First-principles data

GaFe2MnHf2 [Cmcm, orthorhombic] by r2SCAN meta-GGA -> volume 15.0 Å³/atom
AlPtRh4Mn2B2 [P2/m, monoclinic] by r2SCAN meta-GGA -> volume 12.6 Å³/atom
perovskite MnNaF3 by HSE06 hybrid DFT -> volume 12.8 Å³/atom; vs measured: volume 12.76 Å³/atom (diffraction)
Zn3Pb2F12 [R-3, rhombohedral] by r2SCAN+rVV10 -> volume 14.3 Å³/atom
Rh5Fe2Sc [I4/mmm, tetragonal] by DFT (PBE) -> volume 14.2 Å³/atom
MnSbS2Cl [Pnma, orthorhombic] by r2SCAN+rVV10 -> volume 21.8 Å³/atom
MnCoCs2S4 [C2/c, monoclinic] by r2SCAN meta-GGA -> volume 29.1 Å³/atom
MnNbF6 [P-1] by r2SCAN meta-GGA -> volume 14.7 Å³/atom; vs measured: MnNbF6 (R-3): volume 15.07 Å³/atom (4 K, diffraction)
Ga4Au5Co3 [P4/mmm, tetragonal] by r2SCAN meta-GGA -> volume 14.4 Å³/atom
PdCsF3 [I4/mcm, tetragonal] by r2SCAN meta-GGA -> volume 17.9 Å³/atom
CuPt5O8 [P-4m2] by r2SCAN meta-GGA -> volume 12.2 Å³/atom
Ce2PTe [R-3m, rhombohedral] by DFT (PBE) -> volume 28.2 Å³/atom
Bi4CuMn4 [P-3m1, trigonal] by r2SCAN+rVV10 -> volume 22.4 Å³/atom
CoHg2BaO5 [I4/mcm, tetragonal] by r2SCAN meta-GGA -> volume 14.3 Å³/atom
K3As7 [P-3, trigonal] by DFT (PBE) -> volume 36.3 Å³/atom
CrK2O2 [Immm, orthorhombic] by r2SCAN meta-GGA -> volume 16.5 Å³/atom
CaCrCl6 [R3] by r2SCAN+rVV10 -> volume 25.0 Å³/atom
MnO2 [Fd-3m, cubic] by PBE+U -> volume 11.6 Å³/atom; vs measured: MnO2 (P42/mnm): volume 9.30 Å³/atom (diffraction)
rocksalt SnTe by r2SCAN+rVV10 -> volume 31.7 Å³/atom; vs measured: volume 31.55 Å³/atom (diffraction)
ordered CdSe0.5S0.5 [I-42d, tetragonal] by HSE06 hybrid DFT -> volume 27.2 Å³/atom
Mn4AsBr5 [C2] by r2SCAN+U+rVV10 -> volume 29.4 Å³/atom
Ga3PtMn4 [P4/mmm, tetragonal] by r2SCAN meta-GGA -> volume 14.4 Å³/atom
Pd(BF4)F [P-1] by r2SCAN meta-GGA -> volume 12.3 Å³/atom
NiTi4S8 [C2/m] by r2SCAN meta-GGA -> volume 17.7 Å³/atom